DFT results

Crystal & Symmetry & System & Method & Remark & Result & lab value \\
\hline
BaHfGe2Cl & Cc, #9 & - & MS2 & - & density of states N(E) averaged over approximately E_F ± 0.2 eV 0.367 states/eV per atom & - \\
MnCoAl2 & P4/mmm & +1.2% biaxial strain in the (110) plane & optB88-vdW & - & density of states N(E) averaged over approximately E_F ± 0.2 eV 0.685 states/eV per atom; mean carrier speed at the Fermi energy 2.982 10⁵ m/s; spin polarization near E_F -64.37 %; highest spin moment of any atom 1.546 Bohr magnetons & - \\
Ba3SeTe2 & P-6m2 & - & PET-OMat-S (machine-learned potential) & - & polycrystalline shear modulus in the Voigt-Reuss-Hill approximation 15.90 GPa; modulus of elasticity (Hill average) 40.42 GPa; elastic tensor component C11 47.48 GPa; elastic tensor component C12 20.49 GPa; elastic tensor component C13 17.33 GPa; elastic tensor component C33 60.69 GPa & - \\
LiGa2As2 & Cmmm, #65 & - & GGA-PBEsol & doubtful: it includes the strain energy of another functional's geometry & formation energy from the elements -0.02 eV atom⁻¹ & - \\
ZrPtS2Se2 & P2/m & - & rev-vdW-DF2 & - & conduction-band effective mass 0.44 m₀ & - \\
ordered CuAl0.5Ga0.5O2 & P-3m1, #164 & biaxial ε_∥ = -3%, (0001) plane & GW (G0W0@PBEsol) & - & calculated minimum vertical band gap 3.355 eV & - \\
Sn2F3I & Cmcm, #63 & uniaxial strain ε = +1% along [100] & HSE06@PBE & - & calculated band gap 3.03 eV & - \\
Ti2W5 & Fmmm, #69 & uniaxial strain ε = +1% along [100] & GGA-PBEsol & - & density of states N(E) averaged over approximately E_F ± 0.2 eV 0.845 states/eV per atom; total energy per atom referenced to zero strain 1.423 meV per atom; uniaxial tensile stress (negative in compression) 3.003 GPa & - \\
Ga3P2As & P3m1, #156 & with the lattice vectors of In3P2As & GFN1-xTB (tight binding) & - & polycrystalline shear modulus in the Voigt-Reuss-Hill approximation 26.03 GPa; modulus of elasticity (Hill average) 59.63 GPa; elastic tensor component C11 64.24 GPa; elastic tensor component C12 11.55 GPa; elastic tensor component C13 8.47 GPa; elastic tensor component C33 66.90 GPa & - \\
ordered Ba0.5Sr0.5RuO3 & Amm2, #38 & uniaxial strain ε = +1.5% along [100] & GGA-PBE & - & longest O–X distance (X = first-shell neighbor) 2.067 angstrom; strain averaged over the two transverse directions -0.480 % & - \\
FeCo2Pt & Pmmm, #47 & - & GGA-PBEsol & - & density of states N(E) averaged over approximately E_F ± 0.2 eV 0.989 states/eV per atom; mean carrier speed at the Fermi energy 2.973 10⁵ m/s; spin polarization near E_F -54.40 %; highest spin moment of any atom 2.655 Bohr magnetons & - \\
ordered InP0.625As0.375 & Pm, #6 & uniaxial strain ε = +1.6% along [100] & GGA-PBE & - & V/N 27.8 A^3/atom & - \\
Sr2SnTiO6 & P4/mmm & - & MACE-MPA-0 (machine-learned potential) & - & formation energy from the elements -2.81 eV atom⁻¹ & - \\
CuMnO2 & P-1 & - & PET-OMat-S (machine-learned potential) & - & V/N 12.1 A^3/atom & CuMnO2 (C2/m): volume 11.38 Å³/atom (diffraction) \\
WMoS2Se2 & P3m1 & +1.5% biaxial strain in the (0001) plane & r2SCAN+rVV10 & doubtful: it includes the strain energy of another functional's geometry & total energy per atom referenced to zero strain -0.353 meV per atom & - \\
GaP & F-43m, #216 & with the lattice vectors of InP & LDA & - & polycrystalline shear modulus in the Voigt-Reuss-Hill approximation 37.91 GPa; modulus of elasticity (Hill average) 73.18 GPa; elastic tensor component C11 67.58 GPa; elastic tensor component C12 0.42 GPa; elastic tensor component C44 41.10 GPa; Poisson's ratio (Hill) -0.035 & unstrained GaP (zincblende, F-43m): shear modulus 58 GPa (isotropic polycrystal average), Young's modulus 142.9 GPa (isotropic polycrystal average), Poisson's ratio 0.307 \\
VMoZn6 & P4/mmm & - & TPSS & - & calculated band gap 0.00 eV & - \\
Zr4SiC & Imma, #74 & biaxial ε_∥ = -0.8%, (001) plane & GGA-PBE & - & density of states N(E) averaged over approximately E_F ± 0.4 eV 0.660 states/eV per atom & - \\
HfTiS4 & P-3m1 & +2.4% uniaxial strain along [0001] & r2SCAN+rVV10 & - & lowest optical phonon frequency at Γ (imaginary shown as negative) 26.94 cm^-1 & - \\
WReSnSe6 & Cm, #8 & biaxial ε_∥ = -1%, (001) plane & PBE+D3(BJ) & - & longest W–X distance (X = first-shell neighbor) 2.629 angstrom; relative change in the (001) interplanar spacing 0.486 % & - \\
MoAg & P4/nmm, #129 & - & LDA & - & density of states N(E) averaged over approximately E_F ± 0.2 eV 0.713 states/eV per atom; mean carrier speed at the Fermi energy 4.195 10⁵ m/s & - \\
NiO & P4_2/mmc, #131 & uniaxial strain ε = -2% along [100] & GGA-PBE & without LO-TO splitting & highest-frequency Γ mode without LO–TO splitting 642 cm^-1 & unstrained NiO (R-3m): highest zone-centre phonon 398.6 cm⁻¹ (295 K, infrared reflectivity) \\
LiAgCl2 & R-3m, #166 & uniaxial strain ε = -2% along [0001] & PBE0@PBE & - & calculated band gap 4.86 eV & - \\
L12 Pt3Sn & Pm-3m & - & r²SCAN & - & density of states N(E) averaged over approximately E_F ± 0.2 eV 0.288 states/eV per atom; mean carrier speed at the Fermi energy 3.185 10⁵ m/s; polycrystalline shear modulus in the Voigt-Reuss-Hill approximation 66.75 GPa; modulus of elasticity (Hill average) 182.1 GPa; elastic tensor component C11 298.8 GPa; elastic tensor component C12 185.8 GPa & - \\
hcp Co & - & - & LDA & - & magnetic moment 1.54 μB per atom & saturation moment per atom 1.72 μB (bulk) \\
ordered Ge0.5Si2.5N4 & Pm, #6 & - & HSE06@PBE & - & calculated band gap 5.44 eV & - \\
ordered NiSi0.5Ge0.5 & Pmc2_1, #26 & - & GGA-PBE & - & longest Ge–X distance (X = first-shell neighbor) 2.451 angstrom & - \\
WSSe & P-6m2, #187 & under 3 GPa & GFN1-xTB (tight binding) & - & V/N 17.1 A^3/atom & - \\
InGaAlAs3 & P3m1, #156 & - & r²SCAN & - & V/N 24.6 A^3/atom & - \\
Na4TeO5 & P-1, #2 & biaxial ε_∥ = -2.4%, (100) plane & PBE0@PBE & - & calculated minimum vertical band gap 4.626 eV & - \\
LiCr3O8 & Pnnm, #58 & magnetic moments reversed on every other (001) plane & r²SCAN & - & theoretical density 3.476 g/cm³; average nearest-neighbor distance 1.690 angstrom & - \\
Sn3Ge2C & P3m1 & - & GGA-PBE & - & density of states N(E) averaged over approximately E_F ± 0.2 eV 0.310 states/eV per atom & - \\